First-principles data

Q: What does r2SCAN+rVV10 give for Sr5As3 (No. 193)?
A: The cell volume per atom is 31.3 Å³/atom.

Task: estimate the r2SCAN result for Al7Ga2V2 (No. 12).
Answer: cell volume per atom 15.5 Å³/atom

Task: estimate the r2SCAN+rVV10 result for Cs3Bi2PuS6 (C2/m).
Answer: cell volume per atom 30.2 Å³/atom

Q: What does r2SCAN+rVV10 give for C12H11FeNO5S (No. 2)?
A: The cell volume per atom is 10.1 Å³/atom.

Task: estimate the r2SCAN result for ZnRu5Hf2B2 (No. 127).
Answer: cell volume per atom 13.2 Å³/atom

Q: What does r2SCAN give for AuAgO2 (No. 53)?
A: The cell volume per atom is 14.7 Å³/atom.

Q: What does r2SCAN give for MoLaO4Cl (No. 14)?
A: The cell volume per atom is 16.1 Å³/atom.

Task: estimate the r2SCAN result for Co4Ti3Ge2Si2 (No. 71).
Answer: cell volume per atom 13.1 Å³/atom

Task: estimate the r2SCAN result for Ni3B (Cmcm).
Answer: cell volume per atom 9.1 Å³/atom
In the lab, Ni3B (Pnma) shows a volume of 9.48 Å³/atom (293 K, diffraction).

Q: What does r2SCAN+rVV10 give for Pd2Sr3Sb3 (No. 63)?
A: The cell volume per atom is 26.7 Å³/atom.

Q: What does r2SCAN give for PuTb2Ca3N6 (No. 12)?
A: The cell volume per atom is 14.8 Å³/atom.

Q: What does r2SCAN+rVV10 give for Cs2AlCl5 (P21/c)?
A: The cell volume per atom is 33.3 Å³/atom.

Q: What does r2SCAN give for Co3Mn (No. 59)?
A: The cell volume per atom is 11.6 Å³/atom.

Q: What does r2SCAN give for Sn5La8As (No. 82)?
A: The cell volume per atom is 33.1 Å³/atom.

Task: estimate the r2SCAN result for cubic Laves phase Co2Yb.
Answer: cell volume per atom 14.9 Å³/atom
Experimentally, Co2Yb (Fd-3m) has a volume of 15.04 Å³/atom (diffraction).

Task: estimate the r2SCAN result for Sc4SiAsTe2 (No. 10).
Answer: cell volume per atom 23.0 Å³/atom

Task: estimate the r2SCAN result for InIrCa3 (No. 69).
Answer: cell volume per atom 26.7 Å³/atom

Q: What does r2SCAN+rVV10 give for Gd2TeSe2 (No. 71)?
A: The cell volume per atom is 32.7 Å³/atom.

Task: estimate the r2SCAN+rVV10 result for C3H2Cl3N3 (No. 14).
Answer: cell volume per atom 14.6 Å³/atom
As measured, C3H2Cl3N3 (P21/c) has a volume of 15.32 Å³/atom (173 K, diffraction).

Task: estimate the r2SCAN+U result for Co2P2O7 (P-1).
Answer: cell volume per atom 10.8 Å³/atom
In the lab, Co2P2O7 (P21/c) shows a volume of 10.99 Å³/atom (173 K, diffraction).

Task: estimate the r2SCAN result for V3Mn2Al3 (Immm).
Answer: cell volume per atom 14.0 Å³/atom

Task: estimate the r2SCAN+rVV10 result for BiPm3Cs4S8 (No. 166).
Answer: cell volume per atom 30.3 Å³/atom

Q: What does r2SCAN give for Hf2CuZn3 (Fmmm)?
A: The cell volume per atom is 16.1 Å³/atom.

Task: estimate the r2SCAN+U result for NpFe2CaO6 (No. 1).
Answer: cell volume per atom 12.7 Å³/atom

Task: estimate the r2SCAN result for Ga2CuRu (No. 67).
Answer: cell volume per atom 13.4 Å³/atom

Task: estimate the r2SCAN result for Cu2Ni2La3Ge2Si2 (No. 71).
Answer: cell volume per atom 19.4 Å³/atom

Task: estimate the r2SCAN+U result for Tl2MnF6 (Fm-3m).
Answer: cell volume per atom 17.0 Å³/atom

Task: estimate the r2SCAN+rVV10 result for Cs6Au2ICl2 (C2/m).
Answer: cell volume per atom 50.2 Å³/atom

Q: What does r2SCAN+rVV10 give for CuC6O6S2F4·6H2O (No. 2)?
A: The cell volume per atom is 9.8 Å³/atom.
Experimentally, CuC6O6S2F4·6H2O (P-1) has a volume of 10.48 Å³/atom (153 K, diffraction).

Q: What does r2SCAN+rVV10 give for C6H14Cl2N2O2Zn (No. 2)?
A: The cell volume per atom is 10.2 Å³/atom.
In the lab, C6H14Cl2N2O2Zn (P-1) shows a volume of 11.14 Å³/atom (150 K, diffraction).

Task: estimate the r2SCAN result for PaLi2Se3 (No. 71).
Answer: cell volume per atom 23.3 Å³/atom

Q: What does r2SCAN+U give for AlMnCoO4 (No. 91)?
A: The cell volume per atom is 9.8 Å³/atom.